Within PET-MAD-S 1.6 (machine-learned potential), a nanosheet of monoclinic ReMoS<sub>2</sub>Se<sub>2</sub> (Cm, No. 8) (1L nanosheet) (remark: doubtful: it includes the strain energy of another functional's geometry) is found to have an enthalpy of formation of -0.55 eV per atom. Within PBE+D3(BJ), a nanosheet of monoclinic ordered W<sub>0.5</sub>Mo<sub>0.5</sub>Se<sub>2</sub> (C2/m, No. 12) (1L nanosheet) is found to have an enthalpy of formation of -0.51 eV per atom. monoclinic Al<sub>4</sub>Ni<sub>3</sub> (C2/m, No. 12) was studied in DFT-PBEsol, where its enthalpy of formation equals -0.40 eV per atom. Ti3NbN4 (P4/mmm) was studied in MACE-MPA-0 (machine-learned potential), where its enthalpy of formation equals -1.57 eV per atom. Within DFT-PBEsol, zinc-blende InP is found to have an enthalpy of formation of -0.22 eV per atom. Experimentally, InP (F-43m) has a formation enthalpy of -88.7 kJ/mol (298 K). Within PBE+D3(BJ), a nanosheet of trigonal Nb<sub>3</sub>HfS<sub>8</sub> (P-3m1, No. 164) (1L nanosheet) is found to have an enthalpy of formation of -1.15 eV per atom. γ-Si3N4 (Fd-3m) was studied in SevenNet-0 (machine-learned potential), where its enthalpy of formation equals -0.98 eV per atom. When it is measured, the formation enthalpy is -776 kJ/mol (powder, oxide melt drop solution calorimetry). Mo3CrN4 (P-6m2) was studied in PET-OMat-S (machine-learned potential), where its enthalpy of formation equals -0.49 eV per atom.